Calculated properties

When NbSnSeTe3 (P3m1) is calculated with rVV10, the atomic volume is 29.0 Å³ per atom.
We ran PET-OMAD-S (machine-learned potential) on V$_{4}$Mo (#166) (at 12 GPa) and found that its atomic volume is 12.6 Å³ per atom.
When ordered CdS$_{0.25}$Se$_{0.25}$Te$_{0.5}$ (#160) (+0.5% biaxial strain in the (0001) plane) is calculated with Stillinger-Weber (force field), the atomic volume is 30.1 Å³ per atom.
When TlSbF$_{4}$ (#5) is calculated with DFT-PBEsol, the atomic volume is 19.5 Å³ per atom. In the lab, TlSbF4 (P21/c) shows a volume of 18.04 Å³/atom (diffraction).
We ran DFT-r2SCAN on Na$_{2}$SrCdCl$_{6}$ (#225) and found that its atomic volume is 31.3 Å³ per atom.
We ran AM05 on chalcopyrite-type CuPN$_{2}$ (+0.8% uniaxial strain along [001]) and found that its atomic volume is 9.6 Å³ per atom.
When LaPdSi (#194) is calculated with LAK, the atomic volume is 23.4 Å³ per atom.
When Hf4CN2 (I4/mmm) is calculated with r²SCAN+SOC, the atomic volume is 13.5 Å³ per atom.
When Y$_{2}$ScAlO$_{6}$ (#12) is calculated with r²SCAN+D3(BJ)-ATM, the atomic volume is 11.2 Å³ per atom.
We ran AM05 on zinc-blende CdSe (F-43m) (-1% biaxial strain in the (110) plane) and found that its atomic volume is 28.4 Å³ per atom. In experiments on unstrained CdSe (P63mc), the volume is 28.05 Å³/atom (diffraction).
We ran DFT-r2SCAN on In$_{4}$Al$_{2}$N$_{3}$Sb$_{3}$ (#156) and found that its atomic volume is 22.5 Å³ per atom.
When RhPdCuAl (F-43m) (+3% biaxial strain in the (111) plane) is calculated with mBEEF, the atomic volume is 13.6 Å³ per atom.
When ordered Ba$_{0.5}$Ca$_{0.5}$AgAs (#164) (+2% biaxial strain in the (11-20) plane) is calculated with PET-MAD-S 1.6 (machine-learned potential), the atomic volume is 25.6 Å³ per atom.
When ZnCdAl2Cl8 (P1) is calculated with HSE06+D3(BJ), the atomic volume is 25.9 Å³ per atom.
When Au4ZrS4 (I-42m) is calculated with PET-OMAD-S+D3(BJ) (machine-learned potential), the atomic volume is 20.8 Å³ per atom.
When Mg4ZrAg (P4/mmm) is calculated with DFT-PBEsol, the atomic volume is 20.4 Å³ per atom.